Compound, Symmetry, System, Theory, Remark, Result, lab value
GaGe₂Sb, I4̄2d, interstitial lithium, a hydrogen-like model (on r2SCAN+rVV10's band mass), a hydrogen-like estimate, "donor ionisation energy (EC − ED) 0.00 eV; ionization energy of the deepest defect level, measured from the nearer band edge 0.00 eV", -
Pd3Pb2Se2, R-3m, -, r2SCAN, -, bulk modulus B 64 GPa, -
Bi₁₁SbF₃₆, C2, no spin, r2SCAN0, -, calculated energy band gap 7.18 eV, -
In₄GeSb₂Te, I4̄, -, r2SCAN, -, formation energy per atom -0.24 eV/atom, -
Ti₁₀O₁₃, C2/m, -, PBEsol, -, shear modulus G 116 GPa; elastic modulus 298 GPa, -
Y₃Ge₄, Cmcm, -, r2SCAN, -, net spin moment 0.00 Bohr magnetons per atom, -
ScO₂, C2/m, (111̄) facet, r2SCAN, -, ionisation energy 5.72 eV, -
MnIr₅, C2/m, -, r2SCAN, -, ρ_calc 20.03 g/cm3; energy relative to competing phases 31 meV per atom; E_coh per atom 6.62 eV/atom; DOS at the Fermi level 0.86 per eV per atom, -
Sr₂SiS₄, P2₁/m, (101̄) facet, r2SCAN+rVV10, -, ionisation energy 4.72 eV, -
Zn₂Al₃CrO₈, R3̄m, (011̄5) facet, r2SCAN, may be polar, surface energy σ 1.97 J m-2, -
Cs₂Ag₂ZrTe₄, C222, (010) facet, r2SCAN+rVV10, -, semilocal electron affinity χ = E_vac − EC 0.97 eV; IE (semilocal DFT) 2.44 eV, -
Cs₂Te, Pnma, -, r2SCAN, -, formation energy per atom -1.24 eV/atom, "formation enthalpy -361.42 kJ/mol, or -1.2486 eV/atom (solution calorimetry)"
Zr₅Te₄, I4/m, -, r2SCAN+rVV10, -, volume 25.1 Å³ per atom, "volume 24.74 Å³/atom (293 K, diffraction)"
Pt₆InSn, Fm3̄m, (211) facet, r2SCAN, -, surface energy σ 1.67 J m-2, -
Pd₄GeSb, Pnma, -, r2SCAN+rVV10, -, ρ_calc 10.68 g/cm3; energy relative to competing phases 13 meV per atom; E_coh per atom 4.59 eV/atom; DOS at the Fermi level 0.31 per eV per atom, -
LaBi₃S₆, P2₁/m, -, G0W0 with spin-orbit coupling, -, calculated energy band gap 1.41 eV, -
Heusler Co₂NbAl, -, -, r2SCAN, -, area-averaged γ of the equilibrium crystal shape (ECS) 2.739 J m-2; equilibrium morphology flatness 1; elongation of the equilibrium crystal shape 1; equilibrium morphology sphericity 0.94; formation energy ΔEf for a 5 nm crystallite -0.174 eV/atom, -
Li₃Pb, Fm3̄m, (111) facet, r2SCAN, -, non-dissociative H₂O adsorption energy with the r2SCAN functional -0.83 eV, -
Sr₁₅Cu₈Ir₈SbO₄₈, P1, -, r2SCAN+U, -, formation energy per atom -1.84 eV/atom, -
Co₂Ge₃, C2/c, -, r2SCAN, -, formation energy per atom 0.02 eV/atom, -
Ba₆Si₂O, P2₁/c, -, r2SCAN, -, volume 37.7 Å³ per atom, -
HfMoGe, Pnma, (210) facet, RPBE, -, RPBE adsorption energy of O -1.79 eV; RPBE adsorption energy of C 1.65 eV; DFT-RPBE ΔΔE_ads(C − O) 3.44 eV, -
AgHgBr3, Cmc21, (110) surface, r2SCAN+D4, -, surface energy σ 0.19 J m-2, -
Sc₅Cu₂Sb, I4/mcm, -, PBEsol, -, formation energy per atom -0.45 eV/atom, -